{"formula": "BaSiO3", "sg": "Amm2", "case": "-1% biaxial strain in the (001) plane", "xc": "PBE0@PBE", "theoretical direct gap E_g,dir [eV]": 6.141}
{"formula": "CdGeTi2O6", "sg": "R3", "xc": "r2SCANh", "theoretical direct gap E_g,dir [eV]": 2.757}
{"formula": "B2 rubidium bromide", "xc": "PBE0", "theoretical direct gap E_g,dir [eV]": 6.169, "experiment": "RbBr (Fm-3m): band gap 7.7 eV (single crystal)"}
{"formula": "Sc2InN3", "sg": "P-3m1", "case": "under 3 GPa pressure", "xc": "PBEsol", "theoretical direct gap E_g,dir [eV]": 2.074}
{"formula": "Cu2ZnGeSe4", "sg": "I-4", "case": "-0.75% biaxial strain in the (001) plane", "xc": "PBE", "remark": "doubtful: the gap is so narrow that the bands may be crossed or inverted", "theoretical direct gap E_g,dir [eV]": 0.112, "experiment": "unstrained Cu2ZnGeSe4 (I-4): band gap 1.38 eV (powder, diffuse reflectance)"}
{"formula": "BN (boron nitride)", "sg": "P-6m2", "case": "biaxial ε_∥ = -1%, (0001) plane", "xc": "HSE06", "theoretical direct gap E_g,dir [eV]": 5.927, "experiment": "BN (hexagonal layered, P63/mmc): smallest direct gap 6.36 eV (film, 300 K, photocurrent excitation spectroscopy)"}
{"formula": "GeSi2O6", "sg": "C2", "case": "under uniaxial strain of -2.4% in the [001] direction, other dimensions fixed", "xc": "HSE06@PBE", "theoretical direct gap E_g,dir [eV]": 6.729}
{"formula": "Cd3Be3S5Se", "sg": "P3m1", "case": "-1% strain applied along the [0001] axis", "xc": "PBEsol+D3", "theoretical direct gap E_g,dir [eV]": 1.631}
{"formula": "AlPO4 (aluminum phosphate)", "sg": "P2_1", "xc": "PBE+D3(BJ)", "theoretical direct gap E_g,dir [eV]": 5.602}
{"formula": "rutile magnesium fluoride", "sg": "P4_2/mnm", "case": "-0.8% strain applied along the [110] axis", "xc": "PBEsol+D3", "theoretical direct gap E_g,dir [eV]": 6.986, "experiment": "unstrained MgF2 (P42/mnm): optical gap 11.8 eV (single crystal, approximate one-photon absorption edge)"}
{"formula": "Ge3S2Se", "sg": "P-3m1", "xc": "GW (G₀W₀@PBE)", "remark": "doubtful: the gap is so narrow that the bands may be crossed or inverted", "theoretical direct gap E_g,dir [eV]": 0.145}
{"formula": "ordered AlAs0.5P0.5", "sg": "R3m", "xc": "HSE06@PBE", "theoretical direct gap E_g,dir [eV]": 2.882}
{"formula": "Ba2HfO4", "sg": "I4/mmm", "xc": "GW (G₀W₀@PBE)", "theoretical direct gap E_g,dir [eV]": 4.884}
{"formula": "Ge2HfSiN4O2", "sg": "P1", "case": "+1% strain applied along the [010] axis", "xc": "GW (G₀W₀@PBE)", "theoretical direct gap E_g,dir [eV]": 4.572}
{"formula": "TiGe3O8", "sg": "C2/m", "case": "-1% biaxial strain in the (010) plane", "xc": "r2SCAN", "theoretical direct gap E_g,dir [eV]": 2.388}
{"formula": "InSc2BN4", "sg": "Cm", "case": "biaxial ε_∥ = +0.75%, (010) plane", "xc": "r2SCANh", "theoretical direct gap E_g,dir [eV]": 1.771}